DFT (PBEsol) gives HfZrTi2O8 (space group C222) (under uniaxial strain of -2% in the [010] direction) a calculated bandgap of 2.2 eV. PET-OMat-S (machine-learned potential) gives Pb3SSeTe (space group I4mm) a formation energy from the elements of -0.5 eV per atom. RPBE predicts that GeSb2Te4 (space group I-4m2) has a cell volume per atom of 34 Å^3/atom. DFT (PBE) predicts that V5Pd9As7 (space group Amm2) has a net magnetization of 0.3 μB per atom. DFT (PBEsol) gives a 2D slab of NbS2 an electron work function of 6.1 eV. TASK predicts that rhombohedral Bi2Se3 has a calculated bandgap of 0.9 eV. In experiments on Bi2Se3 (R-3m), the band gap is 0.2 eV (trigonal layered, optical measurement). PET-OMAD-S (machine-learned potential) predicts that YSc2AlN4 (space group P1) (ordering with P1 symmetry, 58% of pairs unlike) has a G_Hill of 115.1 GPa, a VRH-averaged elastic modulus E of 282.5 GPa, a maximum phonon frequency at Γ (simulation cell) of 699.2 cm^-1 and a total energy with respect to the Cm configuration with 54% unlike-atom pairs of 26.43 meV atom⁻¹. PET-MAD-S 1.6 (machine-learned potential) gives In5ScN6 (space group P31m) a G_Hill of 52.81 GPa, a VRH-averaged elastic modulus E of 140.2 GPa, an elastic tensor component C11 of 214.9 GPa, an elastic tensor component C12 of 107.5 GPa, an elastic tensor component C13 of 93.76 GPa and an elastic tensor component C33 of 201.7 GPa. DFT-LDA gives BaHgO2 (space group R-3m) (+2.4% uniaxial strain along [1-100]) a strain energy Es of 1.494 meV atom⁻¹ and an applied uniaxial stress (σ > 0 for tension) of 0.950 GPa. MACE-MPA-0 (machine-learned potential) predicts that Ba2LaCu2TlO7 (space group Pmm2) (under uniaxial strain of -0.5% in the [001] direction) has a cell volume per atom of 15 Å^3/atom. rev-vdW-DF2 predicts that NbC (space group P63/mmc) has a minimum optical phonon frequency ω_min at the Γ point (imaginary modes negative) of 233.3 cm^-1. MACE-MPA-0 (machine-learned potential) gives SrAg2ZrSn2 (space group R3m) (+0.8% biaxial strain in the (0001) plane) a strain energy Es of 1.002 meV atom⁻¹ and a ⟨σ∥⟩ (tension positive) of 0.765 GPa.